Calculated properties

Crystal & Space group & System & Functional & Volume [Å³ per atom] & observed \\
\hline
WMoRu₅Ag & Amm2, #38 & - & SevenNet-0 (machine-learned potential) & 15.1 & - \\
ordered TiS₀.₅Se₁.₅ & Pm, #6 & uniaxially strained by +1.5% along [100] & HSE06+D3(BJ) & 19.9 & - \\
ordered GaAs₀.₂₅P₀.₂₅Sb₀.₅ & I4̄, #82 & uniaxially strained by +1% along [100] & B3LYP & 26.3 & - \\
chalcopyrite silver indium sulfide & I4̄2d, #122 & - & GAM & 26.4 & volume = 24.16 Å³/atom (diffraction) \\
Sr₂AuAl & R3m, #160 & - & r²SCAN & 36.0 & - \\
Ba3Sc2ZrS5O4 & P1 & - & PBEsol & 20.0 & - \\
In₄Al₂PSb₅ & P3m1, #156 & - & r²SCAN+rVV10 & 31.2 & - \\
MgZnO2 & P4/mmm & at 10 GPa & PBEsol & 9.1 & - \\
ordered Hf₀.₅Zr₀.₅O₂ & P4̄m2, #115 & 1:1 superlattice & PBEsol & 11.0 & - \\
ordered CdS₀.₇₅Se₀.₂₅ & P4̄m2, #115 & - & r²SCAN & 26.2 & - \\
ordered In₀.₂₅Al₀.₇₅P₀.₅Sb₀.₅ & Cm, #8 & - & PBEsol & 25.6 & - \\
Mg3HgSe4 & Cmmm & - & r²SCAN & 21.5 & - \\